formula, space group, case, lab value, method, remark, result
CoNi2Cu, R-3m, "(11-20) surface, 6.2 Å film", -, r2SCAN+rVV10, -, DOS within ~0.2 eV of E_F 0.821 states/eV per atom; spin polarisation of the electronic states near the Fermi level -67.33 %; largest local spin magnetic moment μ_spin 2.133 Bohr magnetons
Ni2Si2Ti, I4/mmm, "neutral Ni vacancy, 25-atom supercell, referenced to the pure elements", -, SevenNet-l3i5 (machine-learned potential), -, ΔE_f 0.84 eV
InSe2, C2/m, -, -, rVV10, -, G_VRH 13.99 GPa; Young's modulus (Voigt–Reuss–Hill average) 36.93 GPa; Poisson's ratio (Hill) 0.320
MgPd2Sc3, -, "thin (110)-oriented layer, ~12 Å thick, outermost Mg replaced by Li", -, r²SCAN, -, workfunction 3.49 eV
AgAuIn2Nb2, Amm2, -, -, r2SCAN+SOC, doubtful: it includes the strain energy of another functional's geometry, ΔH_mix relative to NbAuIn (P63/mmc) and NbAgIn (P63/mmc) 0.645 meV atom⁻¹
(100) AgHfZr surface, I4mm, slab thickness = 8.0 Å, -, HSE, -, DOS within ~0.2 eV of E_F 0.703 states/eV per atom
(100) Fe3Mn2 surface, C2/m, slab thickness = 5.7 Å, -, PET-OMat-S (machine-learned potential), -, γ_surf 2.73 J/m²
PtRh2, Pnma, -, -, HSE, -, calculated VBM–CBM gap 0.00 eV
CoNi2Zn, R-3m, -, -, SevenNet-l3i5 (machine-learned potential), -, average volume per atom 11.5 A^3/atom
Ru2Ir2Co, R3m, "(11-20) surface, 9.3 Å film", -, GGA-PBEsol, -, DOS within ~0.2 eV of E_F 1.326 states/eV per atom; spin polarisation of the electronic states near the Fermi level -6.58 %; largest local spin magnetic moment μ_spin 1.688 Bohr magnetons
MgTa2O6, P42/mnm, "Br substituting for O (site 2 of 2), 1 in 24", undoped MgTa2O6 (P42/mnm): band gap = 4.28 eV (absorption edge in optical transmission), HSE, -, calculated width of the largest electronic gap close to E_F 4.121 eV; calculated E_LUMO − E_HOMO 0.000 eV
Cd4SeTe4Zn, Cm, -, -, r2SCAN+D4, -, m_h* (harmonic average over directions) 0.223 m_0
ClHSc, R-3m, "Lu incorporated on the Sc sublattice, on 1 of 8 sublattice sites", -, HSE06+D3(BJ), -, DOS within ~0.4 eV of E_F 0.173 states/eV per atom
(10-10) Al2Ir3Mn surface, P-3m1, slab thickness = 3.7 Å, -, r²SCAN, -, DOS within ~0.2 eV of E_F 0.787 states/eV per atom; spin polarisation of the electronic states near the Fermi level 13.14 %; largest local spin magnetic moment μ_spin 3.802 Bohr magnetons
BTO (BaTiO3), C222_1, "Y incorporated on the Ba sublattice (site 1 of 2), on 1 of 6 sublattice sites", -, MACE-MPA-0 (machine-learned potential), -, ΔE_sub -0.39 eV
HfSe6SnTa, Cm, "2D sheet, 1-layer", -, r2SCAN+D3(BJ), -, formation energy -0.85 eV atom⁻¹
Pt5SSe5Te4, P3m1, "Sb substituting for Se (site 4 of 5), 1 in 15", -, HSE06+D3(BJ), -, DOS within ~0.4 eV of E_F 0.259 states/eV per atom
(101) Fe5Si surface, P4/mmm, slab thickness = 10.6 Å, -, HSE, -, workfunction 3.69 eV
AsCaMn2N, Cmcm, "neutral Mn-on-Ca antisite, 30-atom supercell", -, B3LYP, -, calculated width of the largest electronic gap close to E_F 1.760 eV; calculated E_LUMO − E_HOMO 1.760 eV; M_tot per cell 5 Bohr magnetons; largest local spin magnetic moment μ_spin 4.170 Bohr magnetons
cadmium cyanamide (CdCN2), R-3m, "vanadium incorporated on the Cd sublattice, with 6.25% vanadium", -, HSE, -, calculated width of the largest electronic gap close to E_F 2.426 eV; calculated E_LUMO − E_HOMO 2.426 eV; M_tot per cell 3 Bohr magnetons; largest local spin magnetic moment μ_spin 2.477 Bohr magnetons
sodium gallate (NaGaO2), I-42d, -, -, LDA, doubtful: it relaxed to a cell whose proportions differ from the given one's by over 8%, formation energy -2.16 eV atom⁻¹
(100) Mo4Nb2W surface, Fmm2, slab thickness = 6.3 Å, -, HSE, -, DOS within ~0.2 eV of E_F 0.773 states/eV per atom
trivanadium tetrasulfide (V3S4), P6_3/m, "N incorporated on the S sublattice (4-fold site), on 1 of 16 sublattice sites", -, MACE-MPA-0 (machine-learned potential), -, ΔE_sub 0.68 eV
La3Rh2, R-3, "neutral La vacancy (14-fold site), 30-atom supercell", -, N12-SX, -, DOS within ~0.4 eV of E_F 0.553 states/eV per atom